Simulation summary

When Be<sub>3</sub>CS in P3m1 (-3.6% isotropic strain within the (0001) plane) is calculated with PET-MAD-S 1.6+D3(BJ) (machine-learned potential) (remark: doubtful: it relaxed to a cell whose proportions differ from the given one's by over 8%), the volume per atom is 10.5 Å³ per atom.
When Cd3SSeTe in Imm2, no. 44 is calculated with r²SCAN, the ρ<sub>calc</sub> is 5.373 g/cm^3, the nearest-neighbor distance averaged over all atoms is 2.647 Å, the lattice constant a is 4.397 Å, the unit-cell edge length b is 4.398 Å, the unit-cell edge length c is 18.41 Å and the avg. NN distance at the Cd site (4 neighbors) is 2.684 Å.
When Co<sub>2</sub>MgNa<sub>3</sub>F<sub>9</sub> in P4/mmm is calculated with PBE+U, the ΔE<sub>f</sub> is -2.84 eV atom⁻¹.
We ran PET-OMat-S (machine-learned potential) on NbLuC<sub>2</sub> in R-3m and found that its K<sub>0</sub> is 208 GPa.
When Mo<sub>3</sub>W<sub>2</sub>NbS<sub>6</sub>Se<sub>6</sub> in P-62m (uniaxial strain ∥ [0001]: -3%) is calculated with rev-vdW-DF2, the volume per atom is 18.8 Å³ per atom.
We ran PET-OMat-S (machine-learned potential) on V<sub>5</sub>W<sub>2</sub>N<sub>7</sub> in P-6m2 and found that its C44 is 189.2 GPa, its isotropic Poisson ratio (VRH) is 0.234, its longitudinal acoustic velocity (polycrystalline average) is 8.310 km s⁻¹, its transverse sound velocity v<sub>t</sub> of the polycrystalline aggregate is 4.894 km s⁻¹ and its Debye temperature (elastic) is 771.7 K.
We ran PBE on a free-standing 2D crystal of AlN and found that its E<sub>vac</sub> − E<sub>CBM</sub> is 2.42 eV.
We ran PBE on InBN2 in P3m1 and found that its calculated minimum direct band gap is 0.338 eV.
We ran CHGNet 0.3.0 (machine-learned potential) on BiSbS<sub>3</sub> in C2 (+2.4% isotropic strain within the (100) plane) (remark: doubtful: it relaxed to a cell whose proportions differ from the given one's by over 8%) and found that its volume per atom is 26.6 Å³ per atom.
We ran PBE on ScTaO4 in Cmmm (-3.6% biaxial strain in the (001) plane) and found that its lowest optical-branch frequency at the BZ center (negative for an imaginary mode) is -85.49 cm⁻¹ and its ε<sub>∞</sub> (isotropic average) is 5.354.
Experimentally, In0.5Al0.5N (alloy, wurtzite, P63mc) has an optical gap of 2.56 eV (film, sputtered on sapphire, degenerate n-type 10^20-10^21 cm-3, Burstein-Moss shifted). When ordered In<sub>0.5</sub>Al<sub>0.5</sub>N in P3m1 is calculated with AM05, the calculated band gap is 0.90 eV.
When GeSb<sub>2</sub>Se<sub>4</sub> in R3m is calculated with r2SCAN+rVV10, the ΔE<sub>f</sub> is -0.23 eV atom⁻¹.
When ordered PbZr<sub>0.5</sub>Ti<sub>0.5</sub>O<sub>3</sub> in P4mm is calculated with LDA (remark: doubtful: it includes the strain energy of another functional's geometry), the ΔE<sub>f</sub> is -2.68 eV atom⁻¹.
When CoTa2O6 in C2/m is calculated with PBEsol, the net magnetic moment μ is 0.33 μ_B/atom.
We ran PBEsol on VHfO<sub>4</sub> in Pc (+0.75% isotropic strain within the (010) plane) and found that its net magnetic moment μ is 0.17 μ_B/atom.
We ran PBE on Co<sub>2</sub>Ti in P6<sub>3</sub>/mmc and found that its electronic DOS in a window of about ±0.4 eV centered on the Fermi energy is 1.429 states/eV per atom, its degree of spin polarisation around E<sub>F</sub> is -17.51 % and its largest on-site spin moment is 0.747 μB.
We ran PBEsol on InSc<sub>2</sub>YN<sub>4</sub> in I-4m2 (uniaxial strain ∥ [110]: -1%) (remark: doubtful) and found that its ε<sub>∞</sub> (isotropic average) is 10.73 and its n<sub>avg</sub> (long-wavelength limit, mean over directions) is 3.275.
When Ta<sub>2</sub>AlLuO<sub>8</sub> in P2 is calculated with PBE, the CBM effective mass is 2.65 m0.
Measurements on Si (Fd-3m) find a shear modulus of 66.5 GPa, a Young's modulus of 160 GPa (298 K), a C11 of 165.8 GPa (cubic, 298 K), a C12 of 63.9 GPa (diamond cubic, single crystal, 300 K, picosecond acoustics phonon imaging) and a C44 of 79.6 GPa (cubic, single crystal, 298 K). When diamond cubic Si in Fd-3m is calculated with r²SCAN, the polycrystalline shear modulus in the Voigt-Reuss-Hill approximation is 68.20 GPa, the Hill-averaged Young's modulus is 165.6 GPa, the C11 is 167.0 GPa, the C12 is 61.13 GPa and the C44 is 80.82 GPa.
When NiPdGe<sub>2</sub> in Pmc2<sub>1</sub> is calculated with PET-OMat-S (machine-learned potential), the ΔE<sub>f</sub> is -0.36 eV atom⁻¹.
When FeLi<sub>6</sub>B<sub>4</sub>O<sub>10</sub> in P-1 is calculated with PBE+U, the net magnetic moment μ is 0.19 μ_B/atom.
When PbZrSi<sub>2</sub>O<sub>8</sub> in Pmmm (under 2.5 GPa) is calculated with PBE, the volume per atom is 11.0 Å³ per atom.
We ran r2SCAN+rVV10 on Al<sub>4</sub>In<sub>2</sub>N<sub>5</sub>Sb in P3m1 (-1% isotropic strain within the (0001) plane) and found that its electronic DOS in a window of about ±0.4 eV centered on the Fermi energy is 0.100 states/eV per atom.
We ran rVV10 on Al<sub>2</sub>B<sub>4</sub>N<sub>5</sub>P in Cm and found that its volume per atom is 12.4 Å³ per atom.